DFT results

[r2SCAN] ZrNiSi2 in P4/nmm: elastic tensor component C33 = 192.9 GPa, elastic tensor component C44 = 121.5 GPa, Poisson's ratio νH in the Hill approximation = 0.237, speed of sound (longitudinal, polycrystalline) = 6.804 km/s, transverse elastic wave velocity in the polycrystal = 3.994 km/s, Debye temperature (elastic) = 532.3 K
[LDA] Zn3MoN4 (zinc molybdenum nitride) in I-42m, No. 121: volume per atom = 11.7 A^3/atom [expt.: Zn3MoN4 (Pmn21): volume = 12.33 Å³/atom (295 K, diffraction)]
[r2SCAN] tetragonal scheelite bismuth vanadate, uniaxial strain ∥ [001]: +2%: theoretical band gap = 2.48 eV
[LDA] half-Heusler MgPtSn: bulk modulus K = 109 GPa
[r2SCAN] Mg2Ge2PBi3 in C2, +2.25% shear strain between [001] and [010]: strain energy = 0.902 meV per atom, shear stress = 0.429 GPa
[SG4] BaCa3Se4 (barium calcium selenide) in P4/mmm, No. 123: volume per atom = 28.2 A^3/atom
[r2SCAN] Mg2AsP7 in P1, No. 1, +1% isotropic strain within the (001) plane (remark: without LO-TO splitting): top zone-centre optical mode = 477 cm-1
[PBEsol] Ca2Mg2SeS3 in Amm2, No. 38 (remark: doubtful: the cell and its end members may not have kept one structure): mixing energy relative to CaMgS2 and CaMgSe2 in the Cmcm structure = 7.654 meV per atom
[r2SCAN] Na3ClBr2 in P-3m1, No. 164, under 0.5 GPa pressure: static dielectric constant κ = 5.7
[r2SCAN] WMoSiGe3 in Cm, No. 8, uniaxial strain ∥ [100]: +1%: lowest Γ-point phonon frequency excluding acoustic modes (imaginary reported as negative) = 122.2 cm-1
[MACE-MPA-0 (machine-learned potential)] intermetallic V10NiPt in P-1, No. 2: Debye temperature (elastic) = 389.1 K
[EAM (force field)] intermetallic PtAl4 in I4/mmm, No. 139: bulk modulus K = 104 GPa
[GW (G0W0@r²SCAN)] Sn3SeS5 in R3, No. 146, uniaxial strain ∥ [11-20]: -2.25%, transverse dimensions constant: theoretical direct gap Eg,dir = 2.372 eV
[PBEsol] platinum monoboride in I4/mmm, No. 139 (remark: doubtful: it relaxed to a cell whose proportions differ from the given one's by over 8%): volume per atom = 13.5 A^3/atom [expt.: PtB (P63/mmc): volume = 9.91 Å³/atom (diffraction)]
[LDA] Zn3AsClI2 in Pm, No. 6: theoretical band gap = 0.92 eV
[vdW-DF-cx] silicon carbide in Imm2, No. 44, under 16 GPa pressure: volume per atom = 10.7 A^3/atom [expt.: SiC (R3m) at ambient pressure: volume = 10.33 Å³/atom (diffraction)]
[r2SCAN] ZrCoNiSi2 (zirconium cobalt nickel silicide) in I-4m2, No. 119, uniaxial strain ∥ [001]: +2%, transverse dimensions constant: theoretical band gap = 0.00 eV
[LDA] InGa3Al3P7 in R3m (remark: doubtful): conduction-band effective mass = 0.12 m_e
[HISS] InAl4PSb4 in R3m, No. 160: theoretical direct gap Eg,dir = 0.696 eV, harmonic average of the effective mass of holes over crystal directions = 0.227 m_e
[mBEEF] TiSnO4 (titanium tin oxide) in I-4m2, No. 119, +4.5% isotropic strain within the (001) plane: strain energy = 39.19 meV per atom, avg. in-plane stress (+ = tension) = 11.00 GPa
[MEAM (force field)] intermetallic PdAl2 in Fm-3m, No. 225, +3.6% (001) biaxial strain, out-of-plane dimension fixed (remark: without LO-TO splitting): top zone-centre optical mode = 306 cm-1
[WC] Ru3Ge2 (ruthenium germanide) in P-3m1, No. 164: density of electronic states g(E) within roughly 0.2 eV on either side of the Fermi level = 1.215 states/eV per atom
[PBEsol] Ba3P2O2Se6 in P-3m1, No. 164, +1.5% (0001) biaxial strain, out-of-plane dimension fixed (remark: doubtful): orientationally averaged electronic relative permittivity εr,∞ = 5.350, n_avg (long-wavelength limit, mean over directions) = 2.313
[PBEsol] intermetallic SrZnSn3 in I4mm, No. 107 (remark: without LO-TO splitting): top zone-centre optical mode = 181 cm-1